DFT results

* CoPS4, isolated sheet: DFT-PBEsol CBM depth below vacuum 4.93 eV
* InSb3Se2Te4 (No. 6): PBE+D3(BJ) calculated density 6.535 g cm⁻³, avg. NN distance rNN 2.915 Å, lattice parameter a 7.209 Å, unit cell dimension b 4.195 Å, c-axis lattice parameter 9.917 Å, conventional unit-cell parameter β 103.3 °
* MoSSe, isolated sheet, uniaxial strain of +0.75% in the sheet plane, transverse to the shortest primitive vector: DFT-PBE (remark: doubtful) CBM depth below vacuum 4.48 eV
* InAlO3 (R3m): SevenNet-0+D3(BJ) (machine-learned potential) V/N 11.1 Å3/atom
* Cs2Au2I3Cl3 (No. 42), under uniaxial strain of -3.6% in the [001] direction, other dimensions fixed: PBE0@PBE computed Eg^dir 1.697 eV
* BaHfIr6Si4 (No. 191): DFT-PBEsol enthalpy of formation -0.63 eV atom⁻¹
* Co2NiCu2 (No. 44), +1% (010) biaxial strain: DFT-PBEsol d_max from Cu to its first coordination shell 2.502 Å, (010) out-of-plane strain -1.292 %
* hexagonal TaB2: SevenNet-l3i5 (machine-learned potential) enthalpy of formation -0.66 eV atom⁻¹; vs expt.: formation enthalpy -188.7 kJ/mol (298 K, fluorine bomb calorimetry)
* ZrTiO4 (No. 115), at 20 GPa: DFT-PBEsol (remark: doubtful) conduction-band effective mass 0.88 m₀
* ZrPdSn (No. 216), +0.75% (111) biaxial strain: DFT-HSE06 computed energy gap 0.58 eV
* Pb2SO5 (No. 12): DFT-PBEsol computed Eg^dir 3.217 eV
* VTaC2 (No. 123): DFT (LDA) average DOS within approximately ±0.2 eV of the Fermi level 0.484 states/eV per atom, mean Fermi speed 5.315 10⁵ m/s